Simulation summary

Q: What does PBEsol give for V9Cr3Ni4 (#111)?
A: The enthalpy of formation is -0.11 eV atom⁻¹.

Task: estimate the r2SCAN+rVV10 result for anti-Th3P4-type La4Sb3.
Answer: enthalpy of formation -1.34 eV atom⁻¹
As measured, La4Sb3 (I-43d) has a formation enthalpy of -832.1 kJ/mol (300 K, direct-reaction isoperibol calorimetry).

Task: estimate the r2SCAN+rVV10 result for AuSn2SiAs3 (#160).
Answer: enthalpy of formation 0.04 eV atom⁻¹

Q: What does r2SCAN+U give for FeScTaO5 (P21/c)?
A: The enthalpy of formation is -3.02 eV atom⁻¹.

Q: What does r2SCAN+U give for NiCrO3 (#161)?
A: The enthalpy of formation is -1.69 eV atom⁻¹.

Q: What does PBEsol give for VWSi2 (#31)?
A: The enthalpy of formation is -0.45 eV atom⁻¹.

Task: estimate the r2SCAN result for BaSiBi2 (P21).
Answer: enthalpy of formation -0.53 eV atom⁻¹

Task: estimate the r2SCAN result for AgGaSiO5 (Pc).
Answer: enthalpy of formation -1.76 eV atom⁻¹

Task: estimate the r2SCAN result for AuIn2AsTe2 (I-42m).
Answer: enthalpy of formation -0.35 eV atom⁻¹

Q: What does r2SCAN give for Ti3W4B8 (#44)?
A: The enthalpy of formation is -0.76 eV atom⁻¹.

Task: estimate the r2SCAN result for Li2CaTi3Sb2Te3 (#160).
Answer: enthalpy of formation -0.94 eV atom⁻¹

Q: What does r2SCAN+rVV10 give for BiGeS4 (#2)?
A: The enthalpy of formation is -0.36 eV atom⁻¹.

Q: What does r2SCAN+rVV10 give for LaBi3O6 (#5)?
A: The enthalpy of formation is -1.94 eV atom⁻¹.

Task: estimate the r2SCAN+rVV10 result for ZrAsP (#129).
Answer: enthalpy of formation -0.99 eV atom⁻¹

Task: estimate the r2SCAN+rVV10 result for Na2TeO4 (disodium tellurate) (#60).
Answer: enthalpy of formation -1.60 eV atom⁻¹
In experiments on Na2TeO4 (phase not stated), the formation enthalpy is -1270.7 kJ/mol, or -1.8814 eV/atom (298 K).

Task: estimate the r2SCAN+rVV10 result for In4As2Se3 (#156).
Answer: enthalpy of formation -0.51 eV atom⁻¹

Task: estimate the r2SCAN result for LuZn3WN5 (#46).
Answer: enthalpy of formation -0.68 eV atom⁻¹

Q: What does r2SCAN give for Sc2Mn5 (#5)?
A: The enthalpy of formation is -0.09 eV atom⁻¹.

Task: estimate the r2SCAN result for V6RuTl (#200).
Answer: enthalpy of formation 0.01 eV atom⁻¹

Q: What does r2SCAN give for FeCoGe2 (#166)?
A: The enthalpy of formation is -0.09 eV atom⁻¹.

Task: estimate the r2SCAN result for LaAu2O (#129).
Answer: enthalpy of formation -1.71 eV atom⁻¹

Task: estimate the r2SCAN result for ScIn4N5 (#160).
Answer: enthalpy of formation -0.42 eV atom⁻¹

Task: estimate the r2SCAN result for Ca2CoFe2N3 (#15).
Answer: enthalpy of formation -0.63 eV atom⁻¹

Task: estimate the r2SCAN result for Ag2CrSi (#139).
Answer: enthalpy of formation 0.08 eV atom⁻¹